Computed values

LiMg2Pt intermetallic in Fm-3m, #225 | PBE | formation energy -0.63 eV per atom
titanium yttrium aluminum oxide (TiYAl2O6) in P4/mmm, #123 | BLYP (remark: doubtful: it includes the strain energy of another functional's geometry) | formation energy -2.84 eV per atom
hexagonal Mg2Ni | SevenNet-l3i5 (machine-learned potential) | formation energy -0.18 eV per atom [experiment: formation enthalpy = -51.9 kJ/mol, or -0.179 eV/atom]
Sr2HfZrO6 in Amm2 | PBE | formation energy -3.33 eV per atom
Zr2GeSiO8 in R3m, #160, at p = 6 GPa | PBE | volume 23.6 Å³ per atom
tungsten titanium oxide (WTiO4) in Cmmm, #65, ε_[001] = +1%, uniaxial | PBEsol | lattice constant a 6.612 Å | lattice constant b 6.837 Å | lattice constant c 2.869 Å | density 7.573 g/cm³ | mean distance to the nearest neighbour 1.972 Å | shortest distance from Ti to its first shell of neighbours 1.969 Å
orthorhombic indium monosulfide in Pnnm, #58, sheared by +4.5% between the [100] and [001] axes | GW (G₀W₀@PBE) | calculated smallest direct gap 2.194 eV [experiment: unstrained InS (orthorhombic, Pnnm): smallest direct gap = 2.58 eV (single crystal, 10 K, optical absorption)]
TiSi2GeO8 in P-1, #2, at p = 16 GPa | r²SCAN | hole mass (harmonic mean over directions) 1.408 m_e